* HCdOCl (P63mc): GW (G0W0@PBE) computed band gap 4.25 eV
* W4VN5 (No. 87), P = 4.5 GPa: DFT (PBEsol) computed band gap 0.00 eV
* TiHfO4 (Cmmm): PBE+U computed band gap 2.31 eV [measured: TiHfO4 (orthorhombic, Pbcn): optical gap = 3.42 eV (film, annealed, indirect allowed transition, XPS Hf:Ti 0.38:0.62, optical absorption)]
* LaScRu2O6 (No. 146): DFT (PBE) computed band gap 0.00 eV
* ZrSiO4 (P321): PBE0@PBE computed band gap 7.13 eV [measured: ZrSiO4 (phase not stated): band gap = 6.5 eV (approximate)]
* Sb2Sr2CdFe2O8 (No. 139): r2SCAN+rVV10 computed band gap 0.00 eV
* WCrO4 (No. 65), +0.5% axial strain in the [001] direction: RPBE computed band gap 0.00 eV
* Cs4Au6S5 (No. 157), +4.5% biaxial strain in (0001), no Poisson relaxation: AM05 computed band gap 2.37 eV
* Co4NiSi10 (R-3m), +0.8% biaxial strain in the (10-10) plane: r2SCAN meta-GGA computed band gap 0.00 eV
* Hf2IrAgSn2 (No. 160), +1.6% uniaxial deformation along [1-100], cell otherwise fixed: DFT-LDA computed band gap 0.71 eV
* AlGa5N6 (No. 156): HSE06 hybrid DFT computed band gap 3.72 eV
* ordered Zr0.5Ti0.5Si0.75Ge0.25 (No. 6), (100) plane strained biaxially by -1.2%: DFT-LDA computed band gap 0.00 eV
* Cd5S4Te (R3m), -0.75% uniaxial strain along [0001]: PBEsol+D3(BJ) computed band gap 0.00 eV [measured: CdS0.8Te0.2 (alloy, wurtzite, P63mc): optical gap = 2.0 eV (film, direct allowed transition, optical transmission)]
* ZrSi2O6 (C222): DFT-LDA computed band gap 4.85 eV
* Mg2Ga2O5 (P21/m): PBE0@PBE computed band gap 4.99 eV
* TaNbCN (No. 123), (100) plane strained biaxially by -1.2%: revPBE computed band gap 0.00 eV
* zirconia (No. 137), -2.25% uniaxial deformation along [110], cell otherwise fixed: HSE06@PBE computed band gap 6.09 eV [measured: unstrained ZrO2 (tetragonal, P42/nmc): band gap = 5.8 eV]
* HfTiS4 (P2/m): HSE06 hybrid DFT (remark: doubtful: the step to a band edge, which was taken from another method's bands, may not hold here) computed band gap 0.79 eV
* ordered InAs0.5P0.5 (No. 115), (001) plane strained biaxially by -1.2%: HSEsol+SOC computed band gap 0.73 eV
* CaMgOS (No. 160), P = 2.5 GPa: HSE06@PBE computed band gap 3.36 eV
* Ca3In2As4 (No. 58), +3% biaxial strain in (010), no Poisson relaxation: HSEsol computed band gap 0.59 eV
* In2AlP3 (No. 119): PBE0@PBE computed band gap 2.76 eV
* WRuO4 (No. 65), +2% biaxial strain in (010), no Poisson relaxation: DFT (PBE) computed band gap 0.00 eV
* ordered Zr0.5Ti0.5V2Si6 (No. 3), sheared by +2.25% between the [100] and [010] axes: DFT (PBE) computed band gap 0.00 eV
* PdPtZn2 (No. 123): DFT-LDA computed band gap 0.00 eV
* zinc tin nitride (No. 115): HSEsol computed band gap 0.90 eV
* Pb2ZrSnO6 (No. 38), P = 3 GPa: PBE0@PBE computed band gap 4.48 eV
* Sn2GeSi (Pm): DFT (PBEsol) computed band gap 0.00 eV
* gallium selenide, 2D sheet, both in-plane lattice constants changed by -0.8%: DFT (PBEsol) computed band gap 2.29 eV
* PbSi2N4 (No. 74): DFT (PBEsol) (remark: doubtful: the gap is so narrow that the bands may be crossed or inverted) computed band gap 0.13 eV
* manganese(II) oxide (No. 166), +2% axial strain in the [11-20] direction: DFT (PBEsol) (remark: doubtful) computed band gap 0.82 eV [measured: unstrained MnO (Fm-3m): band gap = 3.6 eV]
* ZrTiN2 (R-3m), on the lattice of ZrMoN2: DFT-LDA computed band gap 0.00 eV